Task: estimate the r2SCAN result for hexagonal Al2Mo [No. 181].
Answer: average volume per atom 15 Å³ per atom

Q: What does PBEsol give for tetragonal InRu4Zr5 [No. 123] (-1.2% uniaxial strain parallel to [100])?
A: The average volume per atom is 18 Å³ per atom.

Q: What does rev-vdW-DF2 give for As2SSe2 [R-3m]?
A: The average volume per atom is 22 Å³ per atom.

Task: estimate the PET-OMAD-S (machine-learned potential) result for pyrochlore Sn2La2O7 (-1% uniaxial strain parallel to [001]).
Answer: average volume per atom 14 Å³ per atom

Task: estimate the SevenNet-0 (machine-learned potential) result for rhombohedral ZnHg4Se2Te3 [No. 160].
Answer: average volume per atom 33 Å³ per atom

Task: estimate the PBEsol result for tetragonal SnNiLaGe2 [No. 107].
Answer: average volume per atom 20 Å³ per atom

Task: estimate the PBEsol result for Ir3Ge7-type Mo3Sb7 (+1% uniaxial strain parallel to [001]).
Answer: average volume per atom 22 Å³ per atom

Q: What does r2SCAN give for tetragonal CoUPbBaO6 [No. 119] (remark: doubtful)?
A: The average volume per atom is 14 Å³ per atom.

Q: What does LAK give for cubic PbBaO3?
A: The average volume per atom is 16 Å³ per atom.
Measurements on PbBaO3 (C2/m) find a volume of 15.47 Å³/atom (diffraction).

Task: estimate the SevenNet-0 (machine-learned potential) result for monoclinic Fe2P2O7 [No. 14].
Answer: average volume per atom 11 Å³ per atom
As measured, it has a volume of 10.37 Å³/atom (296 K, diffraction).

Q: What does PBEsol give for rhombohedral Pd8PtCa3 [No. 166]?
A: The average volume per atom is 18 Å³ per atom.

Q: What does vdW-DF give for LaAuAg [I4mm]?
A: The average volume per atom is 26 Å³ per atom.